We ran r2SCAN+rVV10 on tetragonal HgCaF4 (P4/mmm) and found that its mean atomic volume is 13.7 Å3/atom.
When the (100) orthorhombic Al2MnO5 surface (Cmcm) is calculated with DFT (r2SCAN), the E_surf is 1.23 J m⁻².
When the (103) tetragonal PtLaN surface (P42/mmc) is calculated with DFT (r2SCAN) (remark: perhaps lowered by a distortion), the E_surf is 0.95 J m⁻².
We ran r2SCAN+U+rVV10 on the (011) orthorhombic CuSeO4 surface (Pnma) and found that its VBM depth below vacuum is 8.20 eV.
When tetragonal Au9AgCu12Pd2 (P4mm) is calculated with DFT (r2SCAN), the ΔEf is -0.06 eV/atom.
We ran hybrid DFT (HSE06) on orthorhombic Ta4Cu2O11 (C2221) and found that its mean atomic volume is 12.3 Å3/atom.
When rhombohedral Pt3Li2As (R-3m) is calculated with DFT (r2SCAN), the bulk modulus B0 is 134 GPa.
We ran DFT (r2SCAN) on the (101) tetragonal SnZnN2 surface (P-4m2) (remark: may be polar) and found that its E_surf is 2.01 J m⁻².
When the (11-1) surface of Nb3Si5As (C2) is calculated with r2SCAN+rVV10, the E_surf is 2.05 J m⁻².
We ran DFT (r2SCAN) on monoclinic Nb6ScMgLiO11 (P21/m) and found that its mean atomic volume is 12.0 Å3/atom.
When hexagonal PbTi2O (P63/mmc) is calculated with DFT (r2SCAN), the bulk modulus B0 is 128 GPa.
When Ba2OsO6 (Fm-3m) is calculated with DFT-PBEsol, the G is 26 GPa and the Young's modulus (Y) is 68 GPa.
We ran r2SCAN+rVV10 on orthorhombic BaB2Se6 (Cmce) and found that its mean atomic volume is 24.9 Å3/atom. Measurements on it find a volume of 24.85 Å³/atom (diffraction).
We ran DFT (r2SCAN) on orthorhombic Al4Sr10Si6O (Immm) and found that its G is 32 GPa and its Young's modulus (Y) is 78 GPa.
When the (0001) rhombohedral Au2V4C3 surface (R-3m) is calculated with DFT (r2SCAN), the work function Φ is 4.99 eV.
When tetragonal Al2RuCo (P4/mmm) is calculated with DFT (r2SCAN), the total magnetic moment per atom is 0.00 Bohr magnetons per atom.
We ran hybrid DFT (HSE06) on triclinic Al3LuCaO7 (P-1) and found that its mean atomic volume is 14.3 Å3/atom.
We ran DFT (LDA) on SrCa2Cu2ZnSi3 (Cmcm) and found that its mean atomic volume is 20.1 Å3/atom.
We ran DFT (r2SCAN) on the (11-22) trigonal GaNb3Si5 surface (P3121) and found that its E_surf is 2.26 J m⁻².
We ran r2SCAN+rVV10 on the (12-31) hexagonal Pt9Ca3K2P7 surface (P-6) and found that its E_surf is 0.85 J m⁻².
We ran r2SCAN+rVV10 on tetragonal Ga2Tl2SiSe6 (I4/mcm) and found that its mass per unit volume is 5.84 g/cm^3, its energy relative to competing phases is -5 meV atom⁻¹ and its atomisation energy per atom is 3.53 eV/atom.
When monoclinic Ta3Ti6BaC6O6 (C2/m) is calculated with DFT (r2SCAN), the bulk modulus B0 is 156 GPa.
When the (11-20) trigonal AlSbTeO6 surface (P312) is calculated with r2SCAN+D4, the E_surf is 1.03 J m⁻².
We ran r2SCAN+rVV10 on cubic AlMnLaSrO6 (F-43m) and found that its ΔEf is -3.20 eV/atom.
We ran DFT (r2SCAN) on triclinic Sn15TcGe31Si16O (P1) and found that its ΔEf is 0.05 eV/atom.
We ran DFT (r2SCAN) on orthorhombic ZnSbTe (Pnma) and found that its total magnetic moment per atom is 0.00 Bohr magnetons per atom.
When the (0001) trigonal TaTi2C2As2 surface (P-3m1) (slab: large) is calculated with DFT (r2SCAN), the adsorption energy E_ads of H at the r2SCAN level is 0.08 eV.
We ran r2SCAN+rVV10 on ZrSi2 (P6222) and found that its bulk modulus B0 is 138 GPa.
When tetragonal TiCu4Se4 (I-42m) is calculated with hybrid DFT (HSE06), the mean atomic volume is 20.3 Å3/atom.
When Sr5Si3F (I4/mcm) is calculated with DFT (r2SCAN), the total magnetic moment per atom is 0.11 Bohr magnetons per atom.
When hexagonal GaAu3CuY3CaSi3 (P63/mmc) is calculated with DFT (r2SCAN), the mean atomic volume is 20.5 Å3/atom.
We ran DFT (r2SCAN) on the (0001) trigonal AlNi2Si2 surface (P-3m1) (slab: large) and found that its adsorption energy E_ads of H at the r2SCAN level is -0.69 eV, its ΔE_CH3* (r2SCAN) is -0.48 eV and its E_ads(H) − E_ads(CH3) (r²SCAN) is -0.21 eV.